{"compound": "Na3PSe4", "space_group": "I-43m", "system": "on the lattice of Na3SbSe4", "method": "GGA-PBEsol", "remark": "doubtful", "direction-averaged optical dielectric constant": 4.964, "polarization-averaged long-wavelength refractive index": 2.228}
{"compound": "WGe3O8", "space_group": "C2", "method": "GGA-PBE", "average electron effective mass [m_0]": 0.74}
{"compound": "ordered Sn0.5Ge0.5O2", "space_group": "C2/m", "system": "constrained to the SnSiO4 lattice", "method": "GGA-PBEsol", "remark": "doubtful", "orientationally averaged effective hole mass (harmonic average) [m_0]": 2.509}
{"compound": "In3P2As", "space_group": "P3m1", "method": "r2SCAN meta-GGA", "formation enthalpy [eV per atom]": -0.38}
{"compound": "Cd2ZnMgO4", "space_group": "Cmc21", "system": "(010) biaxial strain, ε = -2.4%", "method": "GGA-PBEsol", "V/N [Å3/atom]": 13.6}
{"compound": "ordered AgSe0.5Te0.5", "space_group": "R-3m", "method": "PET-OMat-S (machine-learned potential)", "formation enthalpy [eV per atom]": -0.02}
{"compound": "Pt3YB", "space_group": "Pm-3m", "method": "GGA-PBEsol", "calculated band gap [eV]": 0.00}
{"compound": "LaCu2In", "space_group": "Fm-3m", "experiment": "volume 20.14 Å³/atom (diffraction)", "method": "DFT-LDA", "V/N [Å3/atom]": 18.8}
{"compound": "body-centered cubic titanium", "system": "at a pressure of 10 GPa", "experiment": "Ti (Im-3m) at ambient pressure: volume 17.68 Å³/atom (298 K, diffraction)", "method": "GFN1-xTB (tight binding)", "V/N [Å3/atom]": 16.7}
{"compound": "Ru2TaTi", "space_group": "P4/mmm", "method": "MACE-MPA-0 (machine-learned potential)", "bulk modulus K [GPa]": 225}
{"compound": "RuTe2", "space_group": "Pa-3", "experiment": "a = 6.391 Å (diffraction)", "method": "GGA-PBEsol", "mean distance to the closest neighbouring atom [Å]": 2.647, "lattice constant a [Å]": 6.400, "mean distance d_avg of the 4 nearest atoms from the Te site [Å]": 2.696}
{"compound": "wurtzite magnesium telluride", "system": "relaxed from Cmc2_1", "experiment": "band gap 3.49 eV (β, wurtzite, direct)", "method": "WC", "calculated band gap [eV]": 2.25}
{"compound": "neodymium aluminate", "space_group": "R-3c", "method": "PET-OMat-S (machine-learned potential)", "VRH shear modulus G [GPa]": 118.9, "polycrystalline Young's modulus (Hill) [GPa]": 294.1, "elastic stiffness coefficient c11 [GPa]": 355.1, "elastic stiffness coefficient c12 [GPa]": 118.6, "elastic stiffness coefficient c13 [GPa]": 88.85, "elastic stiffness coefficient c33 [GPa]": 374.3}
{"compound": "Ni2ErSi2", "space_group": "I4/mmm", "system": "(100) biaxial strain, ε = +1.5%", "experiment": "unstrained Ni2ErSi2 (I4/mmm): volume 14.84 Å³/atom (295 K, diffraction)", "method": "GGA-PBEsol", "V/N [Å3/atom]": 14.7}
{"compound": "CdMgSSe", "space_group": "P3m1", "method": "DFT-LDA", "V/N [Å3/atom]": 25.0}
{"compound": "MnRb6O4", "space_group": "P63mc", "method": "PBE+U", "V/N [Å3/atom]": 23.1}
{"compound": "ordered Sn0.5Si0.5Se2", "space_group": "C2", "method": "HSE06@PBE", "calculated band gap [eV]": 1.79}
{"compound": "GeSb2Se2Te2", "system": "2D sheet", "method": "rev-vdW-DF2", "remark": "doubtful", "CBM depth below vacuum [eV]": 5.11}
{"compound": "Ti4CN3", "space_group": "Pmmm", "system": "+1.5% biaxial strain in the (001) plane", "method": "GFN1-xTB (tight binding)", "V/N [Å3/atom]": 9.5}
{"compound": "GaIn2P3", "space_group": "Cm", "method": "DFT-LDA", "V/N [Å3/atom]": 23.0}
{"compound": "FeNi2O3", "space_group": "P-3m1", "system": "-0.8% biaxial strain in the (10-10) plane", "method": "GGA-PBEsol", "remark": "not the ground state", "net magnetization [μ_B/atom]": 1.14}
{"compound": "chalcopyrite copper gallium diselenide", "system": "at a pressure of 2 GPa", "experiment": "CuGaSe2 (I-42d) at ambient pressure: volume 21.76 Å³/atom (293 K, diffraction)", "method": "SevenNet-l3i5 (machine-learned potential)", "V/N [Å3/atom]": 21.9}
{"compound": "molybdenum phosphide", "space_group": "P4/nmm", "experiment": "MoP (P-6m2): band gap 0 eV (a metal, no gap)", "method": "GGA-PBEsol", "calculated band gap [eV]": 0.00}
{"compound": "BaPbTi2O6", "space_group": "Pm", "method": "GGA-PBE", "average electron effective mass [m_0]": 0.82}
{"compound": "GeSi5N8", "space_group": "Pm", "system": "-2.4% biaxial strain in the (100) plane", "method": "r2SCAN meta-GGA", "lowest Γ-point phonon frequency excluding acoustic modes (imaginary reported as negative) [cm⁻¹]": 158.4, "direction-averaged optical dielectric constant": 4.083, "polarization-averaged long-wavelength refractive index": 2.021}
{"compound": "NiPt2Fe", "space_group": "P4/mmm", "system": "(110) biaxial strain, ε = +3%", "method": "GGA-PBEsol", "relative change in the (110) interplanar spacing [%]": -1.870}
{"compound": "YSc4N5", "space_group": "C2/m", "method": "PET-MAD-S 1.6 (machine-learned potential)", "remark": "without LO-TO splitting", "highest-frequency Γ mode without LO–TO splitting [cm⁻¹]": 618}
{"compound": "zinc rhodium oxide spinel", "system": "(001) biaxial strain, ε = +2%", "experiment": "unstrained ZnRh2O4 (Fd-3m): volume 11.12 Å³/atom (diffraction)", "method": "CHGNet 0.3.0 (machine-learned potential)", "V/N [Å3/atom]": 11.7}
{"compound": "ordered chalcopyrite zinc tin phosphide", "method": "GGA-PBE", "orientationally averaged effective hole mass (harmonic average) [m_0]": 0.135}
{"compound": "Ga5InN6", "space_group": "Cm", "system": "constrained to the InAl5N6 lattice", "method": "GGA-PBE", "orientationally averaged effective hole mass (harmonic average) [m_0]": 0.489}
{"compound": "SnGeTe2", "space_group": "R-3m", "method": "PET-OMat-S (machine-learned potential)", "V/N [Å3/atom]": 29.9}
{"compound": "SrMgGe", "space_group": "F-43m", "method": "GGA-PBEsol", "elastic stiffness coefficient c44 [GPa]": 13.16, "VRH Poisson's ratio": 0.281, "longitudinal sound velocity vl (polycrystalline) [km s⁻¹]": 4.248, "isotropic aggregate VS [km s⁻¹]": 2.346, "elastic-constant Debye temperature TD [K]": 255.3}